Calculated properties

With DFT-PBE, we obtain for tetragonal Mo2Ti2CN (I-4m2, #119) a lattice constant a of 4.237 Å, a lattice constant c of 8.527 Å, a density of 6.804 g/cm³, a mean distance to the nearest neighbour of 2.029 Å and a shortest distance between two atoms of 2.005 Å. With DFT-PBE, we obtain for a Cd-on-In substitution in monoclinic In2Sc3N5 (C2/m, #12) (1-in-6 replacement) a lattice constant a of 10.27 Å, a lattice constant b of 4.588 Å, a lattice constant c of 7.286 Å, a mean distance from the doped site to its 6 nearest neighbours of 2.395 Å and a change in volume per atom of 0.329 %. Calculations on orthorhombic potassium zirconate (Pnma, #62) with DFT-r2SCAN yield a lattice constant a of 5.884 Å, a lattice constant b of 10.45 Å and a lattice constant c of 6.956 Å. Measurements on it find a = 5.93, b = 10.48, c = 7.03 Å (diffraction, on the paper's own axes). Calculations on CoNiB (Fmmm) with DFT-PBEsol yield a lattice constant a of 4.152 Å, a lattice constant b of 6.935 Å, a lattice constant c of 6.987 Å, a density of 8.481 g/cm³, a mean distance to the nearest neighbour of 2.097 Å and a shortest distance between two atoms of 2.076 Å. Calculations on Sn substituting for Cr in CrH2 (Fm-3m) (1 in 8) with DFT-PBE (remark: not the ground state) yield a lattice constant a of 4.402 Å, a mean distance from the doped site to its 8 nearest neighbours of 2.375 Å and a change in volume per atom of 22.78 %. Calculations on low-temperature orthorhombic lanthanum cuprate with DFT-PBE yield a lattice constant a of 5.336 Å, a lattice constant b of 13.18 Å and a lattice constant c of 5.577 Å. Experimentally, it has a = 3.807, c = 13.17 Å (distorted K2NiF4 type, pseudo-tetragonal cell, on the paper's own axes). With DFT-PBEsol, we obtain for a Fe-on-Co substitution (next to 6 Co, 1 Ge and 6 Si) in rhombohedral Co4GeSi3 (R3, #146) (1-in-16 replacement) a lattice constant a of 6.261 Å, a lattice constant c of 7.709 Å, a mean distance from the doped site to its 13 nearest neighbours of 2.536 Å and a change in volume per atom of 0.138 %. With DFT-PBEsol, we obtain for Se (P3121) (under -1% of biaxial strain in the (0001) plane) a lattice constant a of 4.017 Å and a lattice constant c of 5.172 Å. In experiments on unstrained Se (P3121), a = 4.36, c = 4.95 Å (298 K, crystalline). Calculations on a Hf-on-Sc substitution (site 1 of 2) in trigonal AlScN2 (P-3m1, #164) (1-in-12 replacement) with DFT-r2SCAN yield a lattice constant a of 3.027 Å, a lattice constant c of 14.87 Å, a mean distance from the doped site to its 6 nearest neighbours of 2.178 Å and a change in volume per atom of 0.167 %. Calculations on Al2Cu (C2/m) with DFT-PBEsol yield a lattice constant a of 8.634 Å, a lattice constant b of 2.827 Å, a lattice constant c of 7.646 Å, a density of 4.527 g/cm³, a mean distance to the nearest neighbour of 2.623 Å and a β of the conventional cell of 112.5 °. As measured, Al2Cu (I4/mcm) has a density of 4.35 g/cm³. Calculations on cubic PtZrGe (F-43m, #216) with DFT-PBEsol yield a lattice constant a of 6.128 Å, a density of 10.36 g/cm³, a mean distance to the nearest neighbour of 2.654 Å and a mean distance from Zr to its 4 nearest neighbours of 2.654 Å. Calculations on a N-on-C substitution (site 5 of 5) in trigonal C5Si (P3m1, #156) (+0.75% biaxial strain in the (0001) plane (cubic {111}), 1 in 45 substituted) with DFT-PBEsol yield a lattice constant a of 2.735 Å, a lattice constant c of 6.737 Å, a mean distance from the doped site to its 3 nearest neighbours of 1.782 Å and a change in volume per atom of -0.098 %. Calculations on N-phase sodium niobate with DFT (LDA) yield a lattice constant a of 5.422 Å, a lattice constant c of 13.58 Å, a density of 4.724 g/cm³, a mean distance to the nearest neighbour of 1.984 Å and a shortest distance between two atoms of 1.895 Å. As measured, it has a = 5.481, c = 13.685 Å (12 K, neutron powder diffraction). As measured, NaNbO3 (orthorhombic, Pbcm) has a density of 4.55 g/cm³. With r2SCAN+D3(BJ), we obtain for rhombohedral Bi2TeI (R-3m, #166) a lattice constant a of 4.381 Å and a lattice constant c of 55.31 Å. In experiments on it, a = 4.38 Å (XRD). Calculations on a Zr-on-Ti substitution (site 2 of 3) in tetragonal Ti3SrBa2O9 (P4mm, #99) (1-in-6 replacement) with DFT-PBE yield a lattice constant a of 4.056 Å, a lattice constant c of 12.18 Å, a mean distance from the doped site to its 5 nearest neighbours of 2.092 Å and a change in volume per atom of 2.398 %. Calculations on Cl substituting for S (site 1 of 2) in Zn4S2SeTe (Pmm2) (under -3% of biaxial strain in the (010) plane ({100} on the underlying tetragonal axes), 25% Cl) with DFT-PBEsol yield a lattice constant a of 3.861 Å, a lattice constant b of 4.251 Å, a lattice constant c of 10.79 Å, a mean distance from the doped site to its 4 nearest neighbours of 2.566 Å and a change in volume per atom of 4.200 %.